PET-OMat-S (machine-learned potential) gives Co6Mn intermetallic (space group P-3m1) (remark: without LO-TO splitting) an ω_max(Γ) of 274 1/cm.

r2SCAN meta-GGA gives Ag2S (silver sulfide) (space group Cmcm) (initialized in the P21/c phase) a cell volume per atom of 20.4 A^3/atom. Experimentally, Ag2S (P21/c) has a volume of 18.93 Å³/atom (diffraction).

r2SCAN meta-GGA predicts that ordered Ge1.5Si1.5N4 (space group Pm) (+1.5% equibiaxial strain in (001), other strain components zero) has a direction-averaged hole mass m_h (harmonic mean) of 1.215 m_0, an energy relative to the unstrained structure of 7.753 meV per atom and an avg. in-plane stress (+ = tension) of 7.562 GPa.

DFT (PBEsol) gives O8SiSnZn4 (space group F-43m) (under +3.6% shear between [110] and [001]) (remark: doubtful: the differences between the cells may be largely numerical noise or rounding) a m_e* of 0.24 m_0.

DFT (PBEsol) gives ordered Mg0.25Zn0.75O (space group P3m1) (-1% (10-10) biaxial strain) a unit cell dimension c of 20.54 Å, a calculated density of 5.022 g/cm^3, a ⟨d_NN⟩ of 1.967 Å, a shortest bond length from O to its first coordination sphere of 1.955 Å, a longest center-to-vertex distance in the O coordination polyhedron of 1.983 Å and a relative change in the (10-10) interplanar spacing of 1.110 %.

SevenNet-l3i5+D3(BJ) (machine-learned potential) predicts that ZnSnO2 (space group I4mm) has an elastic tensor component C11 of 97.47 GPa, an elastic tensor component C12 of 101.4 GPa, an elastic tensor component C13 of 44.80 GPa, an elastic tensor component C33 of 118.3 GPa and an elastic tensor component C44 of 11.07 GPa.

PET-MAD-S 1.6 (machine-learned potential) predicts that ordered Sr0.5Ba0.5O (space group R-3m) (pressure: 4 GPa) has a cell volume per atom of 18.3 A^3/atom.

revPBE predicts that CdHgSSe (space group R3m) (-3% biaxial strain in the (0001) plane, other dimensions held) has a lowest optical-branch frequency at the BZ center (negative for an imaginary mode) of 17.58 1/cm.

DFT (PBEsol) predicts that CaF8Ga2H2Sr (space group I4/mmm) (+2% equibiaxial strain in (100), other strain components zero) has a direction-averaged hole mass m_h (harmonic mean) of 7.672 m_0 and an avg. in-plane stress (+ = tension) of 3.326 GPa.

GLLB-SC gives TiO2 (titanium oxide) (space group Fd-3m) (-2.25% (110) biaxial strain) a m_e* of 1.14 m_0. In experiments on unstrained TiO2 (anatase, I41/amd), the electron mass is 1 m_e (smallest effective mass, slightly oxygen-deficient).

MACE-MPA-0 (machine-learned potential) predicts that rhombohedral AlLaO3 (space group R-3c) (remark: without LO-TO splitting) has an ω_max(Γ) of 716 1/cm.

DFT-LDA predicts that NbW3Se8 (niobium tungsten selenide) (space group P-6m2) (+3% (0001) biaxial strain) has a D(E) averaged from about 0.4 eV below to about 0.4 eV above E_F of 0.229 states/eV per atom.